Computed values

With GGA-PBEsol, we obtain for K2Te3 (space group Pnma) a calculated E_gap of 0.65 eV. Calculations on SrO (space group P6_3/mmc) (on the lattice of BaO) with B3PW91 yield a calculated E_gap of 3.99 eV. Experimentally, unstrained SrO (rocksalt, Fm-3m) has a band gap of 6.1 eV (powder, O K-edge XES and XAS). With r²SCAN, we obtain for ordered ZrS1.5Te0.5 (space group P3m1) (-3% biaxial strain in the (0001) plane) a calculated E_gap of 0.00 eV. Calculations on SiO2 (space group Ibam) (at 8 GPa) with GW (G0W0@PBE) yield a calculated E_gap of 7.70 eV. In the lab, SiO2 (phase not stated) at ambient pressure shows a band gap of 9.0 eV (indirect). With HSE06@PBE, we obtain for alpha-NaOH (space group Cmcm) a calculated E_gap of 4.58 eV. Calculations on Hf6BSnSi (space group P-6) (on the lattice of Ti6BSnSi) with revPBE yield a calculated E_gap of 0.00 eV. With HSE, we obtain for a sheet of MoSeTe a calculated E_gap of 1.85 eV. With HSE06@PBE, we obtain for ordered Ga0.5Al0.5N (space group Cm) (+2% biaxial strain in the (010) plane) a calculated E_gap of 3.72 eV. Calculations on ordered In0.25Ga0.25Al0.5N (space group Cm) (+2% biaxial strain in the (001) plane) with HSE06@PBE yield a calculated E_gap of 2.75 eV. Calculations on CaSe (space group Fm-3m) (on the lattice of CaS) with HSE06@PBE yield a calculated E_gap of 2.84 eV. Experiment gives unstrained CaSe (NaCl structure, Fm-3m) a band gap of 3.85 eV (2 K, indirect, X-Gamma). Calculations on ordered Sn0.25Ge0.25Si0.5O2 (space group Pmmm) with PBE0@PBE yield a calculated E_gap of 4.80 eV. With GFN1-xTB (tight binding), we obtain for Mo3NbSe8 (space group Pmm2) a calculated E_gap of 0.00 eV. Calculations on BrF3 (space group Cmc21) with GW (G0W0@PBEsol) yield a calculated E_gap of 5.37 eV. Calculations on trigonal Se (space group P3221) (+2% biaxial strain in the (0001) plane, other dimensions held) with r2SCAN+D3(BJ) yield a calculated E_gap of 1.14 eV. When unstrained Se (hexagonal selenium, P3121) is measured, the band gap is 1.8 eV (quoted experimental value). Calculations on a two-dimensional (2D) nanosheet of CuAlAsI (+2.4% biaxial strain in its plane) with GGA-PBEsol yield a calculated E_gap of 0.00 eV. With GGA-PBE, we obtain for Mn2NiCuSb2 (space group R3m) a calculated E_gap of 0.00 eV. With HSE06@PBE, we obtain for ordered Ga0.5Al0.5Sb0.25As0.75 (space group Fmm2) a calculated E_gap of 1.26 eV. Calculations on elpasolite Rb2KScF6 (space group Fm-3m) with GGA-PBEsol yield a calculated E_gap of 6.51 eV. With WC, we obtain for VNiSi (space group F-43m) a calculated E_gap of 0.00 eV. With GGA-PBEsol, we obtain for ordered Sc0.75In0.25N (space group Cmmm) a calculated E_gap of 0.68 eV. Calculations on Na3BiSe3 (space group P213) (at 0.5 GPa) with HSE yield a calculated E_gap of 2.52 eV. Calculations on Na2SnCAsO7 (space group P2_1/m) with LAK yield a calculated E_gap of 0.00 eV. With GGA-PBEsol, we obtain for alpha-CuAlCl4 a calculated E_gap of 2.60 eV. When it is measured, the optical gap is 4.3 eV (powder, diffuse reflectance edge). With r²SCAN, we obtain for Nb6CoCu (space group Pm-3) (-0.8% uniaxial strain along [001]) a calculated E_gap of 0.00 eV.